Calculated properties

Calculations on cubic Na2WO4 with HSE06 with spin-orbit coupling yield an excess of the least direct gap over the band gap with spin-orbit coupling in HSE06 of 0.00 eV.
Calculations on Ca3HfSi2O9 (space group P21/c) with r²SCAN+U, scaled to measurement yield an energy of Mn²⁺'s emission from r2SCAN+U of 2.10 eV.
With r²SCAN, we obtain for Co7Al3(0 1 0) surface (space group C2/m) a work function of 4.8 eV.
Calculations on AgAu2Sc3O6(1 3 -1) surface (space group C2/m) with r²SCAN yield a surface energy of 0.8 J/m².
With r²SCAN, we obtain for Mo3Pd2(1 1 0) surface (space group I4/mmm) a work function of 4.6 eV.
With r²SCAN, we obtain for NiPt2 (space group P-3m1) a shear modulus of 86 GPa and a Young's modulus of 228 GPa.
With r²SCAN+U+rVV10, we obtain for Cu3(BO3)2 (space group I-4) a shear modulus of 37 GPa and a Young's modulus of 92 GPa.
With r²SCAN, we obtain for MoOsB2 (space group Pmc21) a computed band gap of 0.0 eV.
With r²SCAN, we obtain for CeTbSe3 (space group R3c) a density of 5.79 g/cm³.
Calculations on Rb31Ga(BF4)2Br24Cl6 (space group R3m) with r²SCAN+rVV10 yield a depth of the self-trapped hole's level of 2.90 eV and a hole self-trapping energy of 1.39 eV.
With r²SCAN, we obtain for Pd7PtIn2Al2 (space group Pm) a volume of 16 Å³ per atom.
With HSE06, we obtain for AgGeSiP3 (space group Cm) a computed least direct gap of 0.40 eV and a computed band gap with spin-orbit coupling of 0.31 eV.
Calculations on BiInO3 (space group R3c) with r²SCAN yield a volume of 14 Å³ per atom. In the lab, BiInO3 (Pna21) shows a volume of 13.99 Å³/atom (diffraction).
With r²SCAN+D4, we obtain for Cd2SbBr2 (space group P21) a volume of 32 Å³ per atom.
With HSE06, we obtain for ordered HgGe0.5Si0.5P2 (space group I-4) a volume of 22 Å³ per atom.
Calculations on CdB4O7 (space group Pmn21) with HSE06 yield a computed band gap of 5.1 eV.